formula  space group  system  functional  remark  result  observed
Al2 Ga1 P3  I-4m2, #119  under biaxial strain of -2% in the (001) plane  PBEsol+D3(BJ)  -  calculated minimum direct energy gap 1.803 eV  -
Al2 Ga1 N3  P3m1, #156  under 3 GPa  mBEEF  -  calculated minimum direct energy gap 3.716 eV  Al2 Ga1 N3 (alloy, P63mc): band gap = 4.87 eV (film, optical transmittance and reflectance)
Cs1 K1 Na2 Te2  P4mm, #99  -  PBEsol+D3(BJ)  -  calculated minimum direct energy gap 1.867 eV  -
Sr2Hf3O8  C2/m  at 4.5 GPa  GW (G0W0@HSE06)  -  calculated minimum direct energy gap 6.925 eV  -
Al1 N2 Sc1  P3m1, #156  -1.5% [11-20] uniaxial strain  GW (G0W0@r²SCAN)  -  calculated minimum direct energy gap 4.636 eV  -
HgZnSeS  Cc  +2.4% uniaxial strain along [010], other dimensions held  DFT (PBEsol)  doubtful: the gap is so narrow that the bands may be crossed or inverted  calculated minimum direct energy gap 0.145 eV  -
Al1 In1 Te3  P21/m, #11  -  mBEEF  -  calculated minimum direct energy gap 0.983 eV  -
chalcopyrite ZnSnP2  I-42d  -  DD-r²SCANH+SOC  -  calculated minimum direct energy gap 1.695 eV  band gap = 1.6 eV (chalcopyrite, direct, approximate value)
Cd1 Ge1 Rb2 Se4  I-42m, #121  -  DFT (PBEsol)  -  calculated minimum direct energy gap 1.936 eV  -
chlorargyrite (AgCl)  -  +1.6% [111] uniaxial strain  RS-DDH  -  calculated minimum direct energy gap 4.995 eV  unstrained AgCl (Fm-3m): smallest direct gap = 5.1 eV (roughly, at an unstated temperature, from the absorption edge)
Al1 In6 Sb7  I-4m2, #119  -  revM11  doubtful: the k-mesh, or the interpolation on it, may be too coarse  calculated minimum direct energy gap 6.234 eV  -
PbSnO3  R-3  -  DFT (PBEsol)  -  calculated minimum direct energy gap 3.148 eV  PbSnO3 (Fd-3m): band gap = 2.8 eV (powder, UV-vis diffuse reflectance)
I3 Mg3 P1  Pm, #6  -  HSE06 hybrid DFT  -  calculated minimum direct energy gap 3.256 eV  -
F1 Na3 Se1  Pm-3m, #221  -  PBEsol+D3  -  calculated minimum direct energy gap 2.387 eV  -
Au3 Rb1 Si1  R3m, #160  under biaxial strain of +1.5% in the (11-20) plane  HSE06 hybrid DFT  -  calculated minimum direct energy gap 0.313 eV; energy relative to the unstrained structure 2.937 meV atom⁻¹; mean in-plane stress σ∥ (positive = tensile) 1.302 GPa  -
Cd1 Hg4 S1 Se4  Imm2, #44  -  r²SCAN0  -  calculated minimum direct energy gap 0.802 eV  -